First-principles data

As measured, NiSi2 (Fm-3m) has a work function of 5.03 eV. the nickel disilicide(331) surface [Fm-3m, cubic] (outer planes as cut: Ni/Si/Si/Ni at depths of 0.0/0.3/0.9/1.2 Å) was studied in optB88-vdW//rev-vdW-DF2 (remark: not checked against measurements), where its E_vac − E_F equals 4.86 eV.

Within r²SCAN+rVV10 on rescaled PBEsol geometries, the (4 4 -1) surface of NiAl [Pm-3m] (unreconstructed, vicinal to (110), lowest-energy edge termination in PBEsol at midway chemical potentials, whose least coordinated atom is Al with 7 neighbours, with 0.5 more Al atoms per period than the crystal and its terraces would have) (remark: not checked against measurements) is found to have an E_vac − E_F of 4.73 eV.

In the lab, Ir (phase not stated) shows a work function of 5.4 eV (zero-temperature intercept of linear fit in T). Within LDA on rescaled PBEsol geometries, the (221) surface of Ir [Fm-3m] (unreconstructed, vicinal to (111)) (remark: not checked against measurements) is found to have an E_vac − E_F of 5.52 eV.

Within r²SCAN+rVV10 on rescaled PBEsol geometries, the (1 1 -1) surface of tungsten disilicide (C11b structure, unreconstructed, vicinal to (110), third lowest-energy edge termination in PBEsol at midway chemical potentials, whose least coordinated atom is W with 5 neighbours, with 1 fewer Si atom per period than the crystal and its terraces would have) (remark: not checked against measurements) is found to have an E_vac − E_F of 3.92 eV.

Within RPBE//rev-vdW-DF2, the ruthenium monosilicide(111) surface [Pm-3m, cubic] (outer planes as cut: Si/Ru/Si/Ru at depths of 0.0/0.8/1.7/2.5 Å) (remark: not checked against measurements) is found to have an E_vac − E_F of 4.86 eV.

the copper dialuminide(110) surface [I4/mcm, tetragonal] (outer planes as cut: Al/Al2/Al/Cu2 at depths of 0.0/1.4/2.7/3.5 Å, axes: 6.0 × 6.0 × 4.9 Å) was studied in optB88-vdW//rev-vdW-DF2 (remark: not checked against measurements), where its E_vac − E_F equals 4.39 eV.

In experiments on TiSi2 (Fddd), the work function is 4.53 eV (photoemission in ultrahigh vacuum). the titanium disilicide(101) surface [Fddd, orthorhombic] (axes: 4.8 × 8.3 × 8.5 Å) was studied in RPBE//rev-vdW-DF2 (remark: not checked against measurements), where its E_vac − E_F equals 4.09 eV.

When Ni2Si (Pnma) is measured, the work function is 4.94 eV. The (012) surface of Ni2Si [Pnma] (outer planes as cut: Ni/Ni/Ni/Ni at depths of 0.0/0.1/0.5/0.6 Å, axes: 5.0 × 3.7 × 7.0 Å) was studied in RPBE//rev-vdW-DF2 (remark: not checked against measurements), where its E_vac − E_F equals 4.53 eV.